First-principles data

Measurements on TlBiS2 (R-3m) find a bulk modulus of 37.6 GPa. Within DFT-r2SCAN, TlBiS₂ (space group R3̄m, No. 166) is found to have a bulk modulus of 46 GPa. V₃(PO₄)₂ (space group P2₁/c, No. 14) was studied in r2SCAN+U, where its bulk modulus equals 97 GPa. K₂H₆C₃(HCO₃)₂ (space group C2/c, No. 15) was studied in r2SCAN+rVV10, where its bulk modulus equals 30 GPa. Within DFT-r2SCAN, MgTiTa₂N₄ (space group P3̄m1, No. 164) is found to have a bulk modulus of 283 GPa. In the lab, V2O5 (Pmmn) shows a bulk modulus of 50 GPa. V₂O₅ (space group P4/n, No. 85) was studied in r2SCAN+U, where its bulk modulus equals 31 GPa. Within DFT-r2SCAN, Zr₂Si₂SbTe (space group P4mm, No. 99) is found to have a bulk modulus of 102 GPa. Within DFT-r2SCAN, Ba₂La₃Al₂O₉ (space group I4/mmm, No. 139) is found to have a bulk modulus of 131 GPa. Within DFT-r2SCAN, Ti₂Ir₃Al (space group C2/m, No. 12) is found to have a bulk modulus of 245 GPa. Mo₂O₅ (space group Pmmn, No. 59) was studied in r2SCAN+U, where its bulk modulus equals 111 GPa. Within DFT-r2SCAN, Cs₅BaPd₉Se₁₂ (space group Fmm2, No. 42) is found to have a bulk modulus of 23 GPa. Hf₂Pt₂N (space group P3̄m1, No. 164) was studied in DFT-r2SCAN, where its bulk modulus equals 168 GPa. Within r2SCAN+rVV10, Zn₂SiO₄-II is found to have a bulk modulus of 151 GPa. Within DFT-r2SCAN, Ca₆Cu₅AgBiP₅ (space group P6̄2m, No. 189) is found to have a bulk modulus of 71 GPa. Ni₂Sb (space group P4/nmm, No. 129) was studied in DFT-r2SCAN, where its bulk modulus equals 147 GPa. Ca2Pt (space group Pnma) was studied in DFT-r2SCAN, where its bulk modulus equals 49 GPa. Ga2GeTe2 (space group P-3m1) was studied in r2SCAN+rVV10, where its bulk modulus equals 30 GPa.